Ni3Sn (Fm-3m) by r2SCAN meta-GGA → volume per atom 13 A^3/atom; vs measured: volume = 13.37 Å³/atom (diffraction)
LaMnAsSe (P4/nmm) by r2SCAN meta-GGA → ΔH_f -1.4 eV per atom
Ni2Mn5O12 (P-1) by DFT (PBE) → ΔH_f -1.5 eV per atom
alpha-gallium orthoarsenate by r2SCAN meta-GGA → calculated VBM–CBM gap 4.1 eV